Calculated properties

| Crystal | Functional | Maximum local spin moment [μ_B] | measured |
|---|---|---|---|
| CdCl2-type I2Ni | rev-vdW-DF2 | 1.149 | ordered moment = 1.6 μB (for Ni, 4.2 K, neutron diffraction) |